Simulation summary

Formula & Symmetry & Theory & Remark & Highest phonon wavenumber at q = 0 (without LO–TO splitting) [cm^-1] & experimental value \\
\hline
beta-Bi2Mo2O9 & - & GGA-PBEsol & without LO-TO splitting & 903 & - \\
α-calcium difluoride & - & optB88-vdW & without LO-TO splitting & 325 & highest zone-centre phonon = 320 cm⁻¹ (fluorite, Raman spectroscopy) \\
potassium triniobate & Cmcm & vdW-DF-cx & without LO-TO splitting & 971 & - \\
dimagnesium silicide & Fm-3m & HSE06+D3 & without LO-TO splitting & 308 & highest zone-centre phonon = 267 cm⁻¹ (at 300 K) \\
copper cobalt tin sulphide & I-42m & HSEsol & without LO-TO splitting & 366 & - \\
perovskite potassium trifluoromagnesate & Pm-3m & PBE+D3 & without LO-TO splitting & 451 & highest zone-centre phonon = 456.7 cm⁻¹ (single crystal, infrared reflectivity at room temperature) \\
SrM & P63/mmc & r2SCAN+U, harmonic & without LO-TO splitting & 730 & SrFe12O19 (hexagonal M-type hexaferrite, P63/mmc): highest zone-centre phonon = 734 cm⁻¹ (film, 300 K, Raman) \\
anatase titanium(IV) oxide & I41/amd & PBE0 & without LO-TO splitting & 640 & highest zone-centre phonon = 639 cm⁻¹ (anatase, powder, Raman) \\
calcite-type FeBO3 & R-3c & optB88-vdW & without LO-TO splitting & 1151 & - \\
titanium(III) nitride & - & revPBE & without LO-TO splitting & 493 & - \\
cubic perovskite barium zirconium oxide & - & PET-MAD, harmonic, on a structure that the potential relaxed and DFT didn't & without LO-TO splitting & 485 & highest zone-centre phonon = 516 cm⁻¹ (cubic perovskite, single crystal, infrared reflectivity with Kramers-Kronig analysis) \\
B1 rubidium fluoride & - & r2SCAN0 & without LO-TO splitting & 160 & highest zone-centre phonon = 156 cm⁻¹ (far-infrared reflection) \\
ZnCr2O4 & Fd-3m & BEEF-vdW & without LO-TO splitting & 639 & highest zone-centre phonon = 688 cm⁻¹ (cubic spinel, single crystal, 300 K, Raman scattering) \\
Cu2ZnSnSe4 & I-42m & PET-OMAD, harmonic, on a structure that the potential relaxed and DFT didn't & without LO-TO splitting & 222 & Cu2ZnSnSe4 (I-4): highest zone-centre phonon = 236 cm⁻¹ (powder, Raman) \\
rock-salt LiBr & Fm-3m & r2SCAN+D4 & without LO-TO splitting & 167 & LiBr (Fm-3m): highest zone-centre phonon = 170 cm⁻¹ (film, far-infrared transmission) \\
caesium silver bismuth bromide & Fm-3m & HSE06 & without LO-TO splitting & 171 & highest zone-centre phonon = 177 cm⁻¹ (by Raman spectroscopy, on a single crystal) \\